crystal, space group, case, theory, result, experiment
K5H4F, "R-3m, No. 166", +2.4% shear strain between [0001] and [11-20], r2SCAN+D3(BJ), computed minimum vertical band gap 4.119 eV, -
Ga2SrH6, "R3m, No. 160", on the lattice of RaGa2H6, RS-DDH+SOC, computed minimum vertical band gap 3.802 eV, -
MoGaO4F, "P4/nmm, No. 129", at 4 GPa, HSE12s, computed minimum vertical band gap 5.137 eV, -
Te4As3PI4, "P3m1, No. 156", +0.8% uniaxial strain along [1-100], rVV10, computed minimum vertical band gap 0.884 eV, -
MgCa2S3, "P-3m1, No. 164", -, PBEsol, computed minimum vertical band gap 3.214 eV, -
arsenious oxide (As2O3), "R3m, No. 160", -, BEEF-vdW, computed minimum vertical band gap 2.992 eV, "As2O3 (monoclinic, P21/c): band gap = 4.0 eV"
scheelite-type YVO4, I41/a, -2% biaxial strain in the (100) plane, HSE06, computed minimum vertical band gap 4.321 eV, "unstrained YVO4 (zircon, I41/amd): band gap = 3.8 eV (single crystal, optical absorption and reflectance)"
zincblende cadmium monosulfide, -, "+1% biaxial strain in the (110) plane, other dimensions held", r²SCAN, computed minimum vertical band gap 1.460 eV, "unstrained CdS (sphalerite, F-43m): band gap = 2.42 eV (298 K)"
CsYS2, P63/mmc, -, MS-B86bl, computed minimum vertical band gap 3.293 eV, -
Cd2ZnSe3, Cmc21, on the lattice of Cd2ZnS3, r2SCAN+rVV10, computed minimum vertical band gap 1.587 eV, "unstrained Cd2ZnSe3 (alloy, P63mc): band gap = 1.99 eV (295 K, photoluminescence)"
Mg6GeO8, "Fm-3m, No. 225", -3% biaxial strain in the (001) plane, r2SCAN0, computed minimum vertical band gap 7.589 eV, -
akimotoite (magnesium metasilicate), -, "+4.5% uniaxial strain along [0001], other dimensions held", N12-SX, computed minimum vertical band gap 8.184 eV, "unstrained MgSiO3 (enstatite, Pbca): band gap = 8.8 eV (300 K, normal-incidence specular reflectance)"
2H-MoTe2, P63/mmc, -, r2SCAN+rVV10+SOC, computed minimum vertical band gap 1.008 eV, "smallest direct gap = 1.06 eV (roughly, as the A exciton's energy, at an unstated temperature, by spectroscopic ellipsometry, on exfoliated multilayer flakes)"
Ca2CuInS4, I-42m, -, DD-r2SCANH, computed minimum vertical band gap 2.643 eV, -
β-cristobalite silicon(IV) oxide, "I-42d, No. 122", -, RS-DDH, computed minimum vertical band gap 10.21 eV, "SiO2 (P42/mnm): optical gap = 8.75 eV (single crystal, 290 K, optical absorption threshold)"
ordered BeCd0.5Hg0.5Se2, "I-4, No. 82", -, HSE06, computed minimum vertical band gap 2.230 eV, -
K2LiSb, R3m, -, HSE06, computed minimum vertical band gap 1.229 eV, -
BeBa3N2O, "P4/mmm, No. 123", -, B3LYP, computed minimum vertical band gap 1.954 eV, -
BiCa2Br, "R-3m, No. 166", +2% uniaxial strain along [0001], MN15, computed minimum vertical band gap 1.752 eV, -
TaBiCaBaO6, "Cm, No. 8", on the lattice of BaSrBiTaO6, evGW0@PBEsol, computed minimum vertical band gap 4.159 eV, -
Zn4BeSe2Te3, "Cm, No. 8", -, PBE0, computed minimum vertical band gap 2.747 eV, -
Na2Ga2Se3Te, C2, on the lattice of Ag2Ga2Se3Te, SCAN0, computed minimum vertical band gap 3.832 eV, -
La4N2O3, "C2/m, No. 12", -, DD-RSH-CAM, computed minimum vertical band gap 3.314 eV, -
CuCdCsSe2, "Cmme, No. 67", -, TASK, computed minimum vertical band gap 3.112 eV, -
H, P63/mmc, at 1 GPa, sX-LDA, computed minimum vertical band gap 8.473 eV, "H2 (solid, P63/mmc) at ambient pressure: band gap = 15.0 eV (solid molecular hydrogen)"
Li2SrGeS4, I-42m, -, HSE06, computed minimum vertical band gap 3.286 eV, "band gap = 3.75 eV (powder, optical absorption edge)"
BaVPO6, P312, -, PBEsol+U, computed minimum vertical band gap 1.913 eV, -
Zn3BeTe4, "P-4m2, No. 115", +1.2% biaxial strain in the (100) plane, DD-RSH-CAM+SOC, computed minimum vertical band gap 2.561 eV, -
CsInI2, C2/c, -, HISS, computed minimum vertical band gap 3.127 eV, -
B2AsN, "P-4m2, No. 115", +1% biaxial strain in the (001) plane, HISS, computed minimum vertical band gap 1.244 eV; elastic strain energy 2.827 meV atom⁻¹; ⟨σ_∥⟩ (tension positive) 4.819 GPa, -
half-Heusler TiCoSb, F-43m, -3% uniaxial strain along [110], HSE06, computed minimum vertical band gap 2.300 eV, -
SrPbTeO6, P312, -, HLE17, computed minimum vertical band gap 2.390 eV, -